How well do first-principles methods describe Yb4Si2O7S3 (I41/amd)?

### Volume
| source | value | notes |
|---|---|---|
| measured | 13.87 Å³/atom | diffraction |
| DFT (r2SCAN) | 14.31 Å³/atom | calculated |